PtS [P42/mmc], -2% biaxial strain in the (001) plane by PBEsol => C33 352.3 GPa, C44 31.33 GPa, ΔE vs. the undeformed cell 7.844 meV/atom, ⟨σ_∥⟩ (tension positive) -3.168 GPa, Poisson's ratio from the Hill-averaged bulk and shear moduli 0.404, polycrystalline longitudinal elastic wave velocity v_l 4.391 km s⁻¹
cubic KI [Fm-3m], under an applied pressure of 2 GPa by MS2 => average volume per atom 39.4 A^3/atom [experiment: KI (Fm-3m) at ambient pressure: volume 43.78 Å³/atom (diffraction)]
rhombohedral K4ZnP2 [R-3m] by PBEsol => average volume per atom 33.3 A^3/atom [experiment: volume 34.53 Å³/atom (diffraction)]
tetragonal InAl2As2Sb [I-4m2] by PBE => CBM effective mass 0.05 m_0
rutile HfO2 [P42/mnm] by PBEsol => max. Γ phonon freq. (computed cell) 799.0 cm-1, Poisson's ratio from the Hill-averaged bulk and shear moduli 0.300 [experiment: HfO2 (phase not stated): Poisson's ratio 0.2]
α-Pt2Si, (001)-plane biaxial strain: -3% by revPBE => minimum optical phonon frequency ω_min at the Γ point (imaginary modes negative) 109.2 cm-1
beta1-Cu3Al [Fm-3m] by r²SCAN+SOC => average volume per atom 12.1 A^3/atom
O3-NaScO2 [R-3m] by PBEsol => a 3.151 Å, cell length c 16.23 Å, calculated density 3.570 g/cc, avg. NN distance r_NN 2.201 Å [experiment: a = 3.166, c = 16.27 Å (diffraction)]
rock-salt LaS [Fm-3m], +1% biaxial strain in the (001) plane by r2SCAN => in-plane ρλ product 11.68 10⁻¹⁶ Ω m², ρλ figure of merit for c-axis transport 11.04 10⁻¹⁶ Ω m², ΔE vs. the undeformed cell 3.463 meV/atom, ⟨σ_∥⟩ (tension positive) 2.094 GPa
Ti2VC3 [I4/mmm] by PBEsol => density of states N(E) averaged over approximately E_F ± 0.2 eV 0.349 states/eV per atom, modulus of rigidity (Hill average) 203.7 GPa, isotropic Young's modulus in the Voigt–Reuss–Hill (VRH) scheme 493.9 GPa, C11 538.9 GPa, C12 188.2 GPa, C13 127.4 GPa
Rb2PbCl6 [Fm-3m] by HSE06 => calculated E_g (direct) 2.401 eV
GaP by revPBE => calculated E_g (direct) 1.454 eV [experiment: smallest direct gap 2.74 eV (gap at the Γ point)]